Calculated properties

crystal & symmetry & experiment & functional & remark & result \\
\hline
Al$_3$Ni$_2$Ce & P6/mmm & - & BLYP & in its own antiferromagnetic order & magnetization M 0.00 μB/atom \\
RhHf & Pm-3m & formation enthalpy -192 kJ/mol (give or take 0.023) & optB86b-vdW & - & formation enthalpy -0.84 eV per atom \\
RbBiGeS4 & P21/c & - & GGA-PBE & - & formation enthalpy -0.64 eV per atom \\
monoclinic SnCu$_2$S$_3$ & - & - & r2SCAN0 & - & theoretical lowest direct bandgap 1.70 eV \\